First-principles data

According to HSE06 hybrid DFT, rubidium tetrachloroaurate(III) (I4/mcm) has a calculated energy band gap of 2.89 eV. Experiment gives RbAuCl4 (layered ABX4 type, monoclinic, C2/c) an optical gap of 2.37 eV (powder absorption spectroscopy).
At the GW (G0W0 from r²SCAN) level, sodium fluoride (Pm-3m) shows a calculated energy band gap of 11.58 eV. When NaF (Fm-3m) is measured, the band gap is 11.9 eV.
According to r2SCAN meta-GGA, CmB3C3 (Pm-3n) has a calculated energy band gap of 0.57 eV.
According to HSE06 hybrid DFT, tetragonal europium orthoniobate has a calculated energy band gap of 3.38 eV. Experimentally, EuNbO4 (monoclinic fergusonite, C2/c) has a band gap of 4.73 eV (powder, UV-vis diffuse reflectance).